Calculated properties

## rock-salt ScN in Fm-3m, +4.5% uniaxial strain along [111]
HSE06 results
a-axis lattice constant: 4.539 Å
density ρ: 4.194 g/cm3
average nearest-neighbor distance: 2.270 Å
minimum distance from N to its nearest neighbors: 2.270 Å
maximum distance from N to its first-shell neighbors: 2.270 Å
mean transverse strain ε$_{trans}$: -0.603 %
observed: unstrained ScN (Fm-3m): a = 4.44 Å (diffraction); unstrained ScN (cubic, Fm-3m): density 4.21 g/cm³ (theoretical density)

## monoclinic AuTlI$_{2}$ in C2/m, under uniaxial strain of +1% in the [001] direction, other dimensions fixed
r2SCAN results
average nearest-neighbor distance: 2.736 Å
minimum distance from I to its nearest neighbors: 2.575 Å
maximum distance from I to its first-shell neighbors: 2.575 Å

## In3AlP4 in Pm
HSE06 results
V/N: 24 Å³/atom

## monoclinic Bi$_{2}$ScAsSe$_{4}$Te$_{2}$ in Cm
LDA results
remark: doubtful: it includes the strain energy of another functional's geometry
mixing enthalpy with respect to Cm ScAs$_{3}$Se$_{4}$Te$_{2}$ and Cm ScBi$_{3}$Se$_{4}$Te$_{2}$: 13.68 meV atom⁻¹

## SnSiP2 in I-42d
HSE03 results
calculated band gap: 0.0 eV

## H4SnN2F2 in C2/m
HSE06+D3(BJ) results
calculated band gap: 4.8 eV

## ZnWSe4 in C2/c
r2SCAN+rVV10 results
bulk elastic modulus: 31 GPa

## hexagonal platinum monoboride in P6$_{3}$/mmc
RPA@r2SCAN results
E$_{form}$: 0.1 eV per atom

## rhombohedral Sb$_{2}$S$_{2}$Se in R$\bar{3}$m
r2SCAN+D3(BJ) results
electron effective mass: 0.20 m₀

## tetragonal AlInAg$_{2}$Zn$_{2}$Zr$_{2}$ in P$\bar{4}$m2
PBEsol results
C33: 133.4 GPa
C44: 37.79 GPa
VRH Poisson's ratio: 0.387
polycrystalline longitudinal elastic wave velocity v$_{l}$: 4.364 km/s
polycrystalline transverse sound velocity: 1.871 km/s
Debye temperature from elastic constants: 242.0 K

## orthorhombic ZnCu$_{2}$SiS$_{2}$Se$_{2}$ in Fmm2
LDA results
polycrystalline transverse sound velocity: 2.712 km/s
Debye temperature from elastic constants: 340.9 K

## Cd4Zn3S6Se in R3m, at 4 GPa
HSE06 results
a-axis lattice constant: 3.950 Å
c: 69.02 Å
density ρ: 4.899 g/cm3
average nearest-neighbor distance: 2.402 Å
minimum distance from Zn to its nearest neighbors: 2.303 Å
maximum distance from Zn to its first-shell neighbors: 2.413 Å

## tetragonal GaInCu$_{2}$Te$_{4}$ in I$\bar{4}$, +0.75% isotropic strain within the (110) plane
HSE06 results
calculated band gap: 1.1 eV
observed: GaInCu2Te4 (alloy, I-42d): band gap 1.27 eV (film, optical absorption)

## monoclinic Nb$_{2}$Ba$_{2}$O$_{7}$ in C2/m, under 12 GPa
r2SCANh results
calculated band gap: 4.1 eV

## orthorhombic Ag$_{8}$CuCo in Cmmm
r2SCAN results
remark: not the ground state
lowest zone-center optical phonon frequency (negative if imaginary): 67.49 cm^-1

## monoclinic PbMg$_{2}$Se$_{2}$S in C2/m
LDA results
mixing enthalpy with respect to P$\bar{3}$m1 Mg$_{2}$PbS$_{3}$ and P$\bar{3}$m1 Mg$_{2}$PbSe$_{3}$: 3.216 meV atom⁻¹